DFT results

compound & system & experiment & functional & calculated E_g (direct) [eV] \\
\hline
(110)-oriented cubic GaSb surface & 6.6 Å thick & bulk GaSb (F-43m): band gap = 0.67 eV & HSE06 hybrid DFT & 1.065 \\